{"formula": "Mn2Pt2GaBi", "sg": "R3m", "case": "spins alternating (0001) planes", "xc": "PBEsol", "net magnetization [μB per atom]": 0.04}
{"formula": "MoIrCoNi", "sg": "Pmmm, #47", "case": "using the NbIrCoNi cell parameters", "xc": "LDA", "net magnetization [μB per atom]": 0.00}
{"formula": "CoAl", "sg": "Cm, #8", "xc": "PBEsol", "net magnetization [μB per atom]": 0.16}
{"formula": "MnFe2CoB2", "sg": "Cm, #8", "case": "(001) plane strained biaxially by +1.6%, remaining dimensions unchanged", "xc": "r2SCAN", "net magnetization [μB per atom]": 1.55}
{"formula": "NbCrRu2N4", "sg": "P3m1", "xc": "PBEsol", "net magnetization [μB per atom]": 0.18}
{"formula": "FeCr2S2Se2", "sg": "C2/m, #12", "case": "-1.6% equibiaxial strain in (001)", "xc": "vdW-DF-C09", "net magnetization [μB per atom]": 0.30}
{"formula": "MnNiF4", "sg": "Cmmm, #65", "xc": "vdW-DF-C09", "net magnetization [μB per atom]": 0.50}
{"formula": "ScAu2FeO4", "sg": "C2/m", "case": "+0.5% biaxial strain in the (001) plane", "xc": "PBE", "net magnetization [μB per atom]": 0.00}
{"formula": "Sr2HfRuO6", "sg": "I4/m, #87", "case": "+2.4% axial strain in the [110] direction", "xc": "PBE", "net magnetization [μB per atom]": 0.20}
{"formula": "La2Mn2O3Se2", "sg": "I4/mmm, #139", "case": "-2% axial strain in the [100] direction", "xc": "PBEsol", "net magnetization [μB per atom]": 0.00}
{"formula": "VO2", "case": "freestanding sheet, using the WO2 cell parameters", "xc": "PBE", "net magnetization [μB per atom]": 0.22}
{"formula": "FePtAuNi", "sg": "Pmmm, #47", "xc": "r2SCAN", "remark": "not the ground state", "net magnetization [μB per atom]": 1.13}
{"formula": "WTaFe2", "sg": "Fm-3m, #225", "xc": "r2SCAN", "net magnetization [μB per atom]": 0.75}
{"formula": "TlNaNiF4", "sg": "I4mm, #107", "xc": "LDA+U", "net magnetization [μB per atom]": 0.29}
{"formula": "PdFe", "sg": "Pm-3m, #221", "measured": "Fe0.5Pd0.5 (alloy, Fm-3m): saturation moment per atom = 1.604 μB", "xc": "LDA", "remark": "not the ground state", "net magnetization [μB per atom]": 1.64}
{"formula": "RuTaO4", "sg": "Cmmm, #65", "xc": "LDA", "net magnetization [μB per atom]": 0.00}
{"formula": "RuPdGe", "sg": "P4/nmm, #129", "case": "+3% equibiaxial strain in (001)", "xc": "TPSS", "net magnetization [μB per atom]": 0.16}
{"formula": "CaCuCl4", "case": "sheet", "xc": "PBEsol", "net magnetization [μB per atom]": 0.17}
{"formula": "Cr3CuZn4", "sg": "Im-3m, #229", "xc": "PBE", "net magnetization [μB per atom]": 0.00}
{"formula": "CrTaNb4N6", "sg": "P3m1", "case": "on the lattice of TiTaNb4N6", "xc": "PBEsol", "net magnetization [μB per atom]": 0.05}
{"formula": "KYVO4", "sg": "Pbcm, #57", "xc": "PBE+U", "net magnetization [μB per atom]": 0.00}
{"formula": "Nb2Fe3Si", "sg": "P-3m1, #164", "xc": "PBE", "net magnetization [μB per atom]": 0.00}
{"formula": "Ge2V2Te5", "sg": "P3m1", "xc": "r²SCAN+rVV10", "net magnetization [μB per atom]": 0.50}
{"formula": "HfVSe2Te2", "case": "freestanding sheet, uniaxial strain of -1% parallel to the shortest primitive vector", "xc": "PBE", "net magnetization [μB per atom]": 0.23}